PBE+D3(BJ) gives a freestanding sheet of Pt₅S₂Se₈ (No. 12) (2 monolayers) a mean distance to the nearest neighbour of 2.474 Å, a height between the outermost atoms of 7.739 Å and a mean spacing of the layers of 4.979 Å.

DFT-PBEsol predicts that the (11-20) surface of GeSi2C2Sn (P3m1) (5.2 Å film) has a mean distance to the nearest neighbour of 1.957 Å, a distance between the film's outermost nuclei of 4.706 Å and a shortest distance between two atoms of 1.556 Å.

As measured, bulk FeB4 (Pnnm) has a band gap of 0 eV (a metal, no gap). DFT (r2SCAN) predicts that the (001) surface of FeB4 (Pnnm) (7.5 Å film) (remark: doubtful) has a calculated band gap of 0.0 eV.

DFT-PBEsol gives Sn substituting for As (site 2 of 3) in InAlPAs (Pm) (1 in 6) (remark: doubtful: it includes the strain energy of another functional's geometry) a substitution energy of 1.8 eV.

r2SCAN+D3(BJ) predicts that a sheet of Sn2SSe3 (P21/m) (2 layers) has a mean distance to the nearest neighbour of 2.648 Å, a height between the outermost atoms of 9.272 Å and a mean spacing of the layers of 6.135 Å.

DFT (r2SCAN) predicts that Na2ZnHgH6 (Fm-3m) has a density of states within about 0.4 eV of the Fermi level of 0.093 states/eV per atom.

EAM (force field) predicts that the Pd-Ni compound Pd₃Ni (No. 15) has a bulk modulus of 183 GPa.

DFT (LDA) gives the neutral Ni vacancy (VNi) (site 1 of 2) in cobalt nickel silicide (CoNi₃Si₈) (No. 47) (cell size N_atoms = 24) a density of states within about 0.4 eV of the Fermi level of 0.261 states/eV per atom.

PET-MAD-S 1.6 (machine-learned potential) predicts that zinc indium gallium telluride (Zn₂InGa₃Te₈) (No. 5) has a volume of 31 Å³/atom.

DFT-PBEsol predicts that molybdenum germanide (MoGe) (No. 198) has a volume of 15 Å³/atom.

DFT (r2SCAN) gives neutral antisite Pt on the Hf sublattice (PtHf) in hafnium platinum nickel germanide (Hf₂PtNiGe₂) (No. 115) (cell size N_atoms = 24) a mean outward shift of the defect site's first shell of neighbours of 0.000 Å and a largest shift of a host atom of 0.103 Å.

DFT-PBE gives O incorporated on the N sublattice (O(N)) (site 3 of 4) in VTi₄CN₄ (No. 160) (25% O substitution) a density of states within about 0.4 eV of the Fermi level of 0.513 states/eV per atom, a spin polarisation near the Fermi level of 18.82 % and a net spin moment of the cell of 1.458 μB.